Computed values

1. AgHg2InSe4 (space group Cm): r2SCAN average distance between Se and its 4 nearest neighbours 2.663 Å
2. ordered Mg₀.₅Cd₀.₅Sc (space group P4/mmm, no. 123): LAK ΔHf -0.16 eV/atom
3. LiAg₂Sc₃O₆ (lithium silver scandium oxide) (space group C2/m, no. 12): PBEsol (remark: without LO-TO splitting) highest Γ-point phonon frequency 652 1/cm
4. LuScHf₂Ge₈ (lutetium scandium hafnium germanide) (space group Cm, no. 8): PBEsol incompressibility 103 GPa
5. MgS (magnesium sulfide) (space group P4₂/mnm, no. 136): LDA cell volume per atom 22.8 Å³/atom; vs experiment: MgS (Fm-3m): volume 17.61 Å³/atom (diffraction)
6. intermetallic MgYAu₂Cd₂ (space group P-3m1, no. 164): HSE12 near-Fermi-level density of states (DOS, window half-width ≈ 0.2 eV) 0.372 states/eV per atom
7. intermetallic NbCo₄Ag (space group F-43m, no. 216): PET-OMat-S (machine-learned potential) lowest q = 0 optical phonon frequency ν_opt (minus sign if imaginary) 122.4 1/cm
8. Ba2CaPb3S6 (space group C2/m): PBEsol cell volume per atom 27.3 Å³/atom
9. Sr₂SnSe₃ (strontium tin selenide) (space group P-3m1, no. 164): HSE12s theoretical lowest direct bandgap 1.908 eV
10. InLaCuGa2 (space group I-4m2): PBEsol cell volume per atom 20.0 Å³/atom
11. Cd₂HfO₄ (cadmium hafnium oxide) (space group C2/m, no. 12): MACE-MPA-0+D3(BJ) (machine-learned potential) ΔHf -2.23 eV/atom
12. intermetallic LaPd₄Zn (space group Cmmm, no. 65): PBEsol Debye temperature from elastic wave velocities 287.2 K
13. K2ThSnS4 (space group P2/m): r2SCAN+SOC ΔHf -1.60 eV/atom
14. intermetallic NbCo₅ (space group Cmmm, no. 65), in the unit cell of NbIr₅: r2SCAN nearest-neighbor distance averaged over all atoms 2.677 Å, average distance from the Co site to its 12 nearest neighbors 2.741 Å
15. B1 InP: r2SCAN-L cell volume per atom 20.9 Å³/atom; vs experiment: InP (F-43m): volume 25.03 Å³/atom (diffraction)
16. B₂AlP₂As (space group I-4m2, no. 119): PBEsol (remark: doubtful) mean electronic dielectric constant ε∞ 10.44, directionally averaged long-wavelength refractive index 3.230
17. Mg₂Nb₂O₇ (magnesium niobium oxide) (space group C2/m, no. 12): PBEsol average distance from the Mg site to its 6 nearest neighbors 2.146 Å
18. Ni₂B (nickel boride) (space group I4/mcm, no. 140), at a pressure of 3 GPa: MS-PBEl cell volume per atom 8.5 Å³/atom; vs experiment: Ni2B (I4/mcm) at ambient pressure: volume 8.82 Å³/atom (diffraction)
19. intermetallic Hg₇Sn (space group Fm-3m, no. 225): GAM (remark: without LO-TO splitting) highest Γ-point phonon frequency 59 1/cm
20. intermetallic HfIn₂Ga (space group I-4m2, no. 119): PET-OMat-S (machine-learned potential) ΔHf -0.12 eV/atom
21. CaZn2In (space group P4/mmm): r2SCAN ρλ along the c-axis 7.101 10⁻¹⁶ Ω m²
22. Fr2CuAgO4 (space group Amm2), +3% uniaxial strain along [100]: HSE06 length of lattice vector a 5.874 Å, c lattice constant 12.40 Å, mass per unit volume 5.673 g/cc, nearest-neighbor distance averaged over all atoms 2.152 Å, d_min(O–first shell) 1.836 Å, first-shell O bond distance (max.) 2.002 Å
23. YZrSnC (yttrium zirconium tin carbide) (space group P-3m1, no. 164): r2SCAN theoretical Eg 0.00 eV
24. zinc-blende GaSb (space group F-43m, no. 216): PBEsol cell volume per atom 28.5 Å³/atom